alpha-TeO2 in P41212, on the r2SCAN structure
functional: r2SCAN0
calculated minimum vertical gap between the valence and conduction bands: 5.21 eV
experiment: smallest direct gap = 3.79 eV (alpha-TeO2 (paratellurite), powder, diffuse reflectance spectroscopy)

CuSO₄ in Pnma
functional: DFT-PBE
average volume per atom: 12.2 Å3/atom
experiment: volume = 11.36 Å³/atom (diffraction)

zinc blende SiC
functional: DFT (LDA)
remark: without LO-TO splitting
highest-frequency Γ mode without LO–TO splitting: 798 cm^-1
experiment: highest zone-centre phonon = 797.5 cm⁻¹ (3C (zinc blende), 292 K, FTIR reflectance)

orthorhombic Cr₇C₃
functional: DFT-r2SCAN
length of lattice vector a: 4.493 angstrom
lattice parameter b: 6.924 angstrom
unit-cell edge length c: 11.932 angstrom
experiment: a = 4.526, b = 7.01, c = 12.142 Å (diffraction, on the paper's own axes)

Ca₃Fe₂Si₃O₁₂ garnet
functional: r2SCANh
E_form: -2.95 eV atom⁻¹
experiment: formation enthalpy = -5770 kJ/mol (andradite, 298 K, optimized from reaction equilibria, phase equilibria)

pretulite (ScPO₄)
functional: BLYP
length of lattice vector a: 6.721 angstrom
unit-cell edge length c: 5.867 angstrom
experiment: a = 6.578, c = 5.796 Å (tetragonal)

BaCuSeF in P4/nmm, single point on the r2SCAN geometry
functional: r2SCAN0
calculated band gap: 3.48 eV
experiment: optical gap = 3.0 eV (at about 300 K)

MAX-phase Cr₂AlC
functional: vdW-DF2
shear modulus of a randomly oriented polycrystal: 113 GPa
Young's modulus (isotropic average): 271 GPa
polycrystalline Poisson's ratio ν: 0.201
single-crystal elastic constant C11: 293 GPa
single-crystal elastic constant C12: 60.0 GPa
single-crystal elastic constant C13: 86.8 GPa
experiment: shear modulus = 116 GPa (sample of density 5.1 g/cm3), Young's modulus = 288 GPa, Poisson's ratio = 0.2

Cs₂Hg₆S₇ in P4₂nm
functional: PBE0
length of lattice vector a: 14.180 angstrom
unit-cell edge length c: 4.211 angstrom
experiment: a = 13.958, c = 4.159 Å (tetragonal)

MgO in Fm-3m
functional: AM05
remark: without LO-TO splitting
highest-frequency Γ mode without LO–TO splitting: 381 cm^-1
experiment: highest zone-centre phonon = 396 cm⁻¹ (rocksalt, single crystal, 300 K, infrared spectroscopic ellipsometry)

KB6 in Pm-3m
functional: r2SCAN-L
average volume per atom: 10.6 Å3/atom

C40 TaSi₂
functional: DFT-r2SCAN
average volume per atom: 14.4 Å3/atom
experiment: volume = 14.47 Å³/atom (diffraction)

CsCl-type CsBr in Pm-3m
functional: rVV10
B0: 19 GPa
experiment: bulk modulus = 16 GPa (cubic, polycrystal, 293 K)

B2 LaAg
functional: r2SCAN+rVV10
E_form: -0.24 eV atom⁻¹

fluorite-type SrCl₂
functional: PBE+D3
B0: 37 GPa
experiment: bulk modulus = 36.81 GPa (fluorite, 298 K, adiabatic, from single-crystal constants, Brillouin scattering elastic constants)

Rb4Ge(P2Se6)2 in Pca21, on the r2SCAN+rVV10 structure
functional: HSE06 with spin-orbit coupling
calculated band gap: 2.20 eV
experiment: Rb4Ge(P2Se6)2 (orthorhombic): band gap = 2.0 eV